DFT results

Within rVV10, rhombohedral Ni3S2 (#155) is found to have a net moment of 0.00 μB per atom. Experimentally, MnCr2S4 (Fd-3m) has a net moment of 0.176 μB/atom (roughly, in a non-collinear structure of the Yafet–Kittel type, at 1.8 K, by SQUID magnetometry, on a single crystal). Within PBE+D3, spinel MnCr2S4 (remark: D3 may have made this false) is found to have a net moment of 0.14 μB per atom. Within r2SCAN+rVV10, L12 LuPt3 (Pm-3m) is found to have a net moment of 0.00 μB per atom. In experiments on CrPt3 (Pm-3m), the saturation moment per atom is 0.63 μB (spontaneous magnetization). Within BEEF-vdW, L12 CrPt3 (Pm-3m) (remark: in its own antiferromagnetic order) is found to have a net moment of 0.00 μB per atom. Within LDA, cubic MgCr2O4 (#227) (remark: in its own antiferromagnetic order) is found to have a net moment of 0.00 μB per atom. tetragonal Sr2CuO2Cl2 (#139) was studied in BLYP, where its net moment equals 0.00 μB per atom. α-ZrCr2 was studied in vdW-DF3-opt2, where its net moment equals 0.00 μB per atom. Within AM05, perovskite EuMnO3 is found to have a net moment of 0.64 μB per atom. Within RPBE, BaMnF4 (Cmc21) (remark: in its own antiferromagnetic order) is found to have a net moment of 0.00 μB per atom. Experimentally, Cu2MnAl (Fm-3m) has a saturation moment per atom of 0.9 μB (single crystal, 4 K, vibrating sample magnetometer). Within r2SCAN+rVV10, L21 Cu2MnAl is found to have a net moment of 0.94 μB per atom. In the lab, Ni (Fm-3m) shows a saturation moment per atom of 0.616 μB (extrapolated to 0 K). Within vdW-DF-cx, Ni is found to have a net moment of 0.64 μB per atom. When FeF2 (amorphous) is measured, the saturation moment per atom is 1.3 μB (film, approximate; saturated at high field, below 21 K, magnetization). rutile-type FeF2 was studied in r2SCAN+D4 (remark: in its own antiferromagnetic order), where its net moment equals 0.00 μB per atom.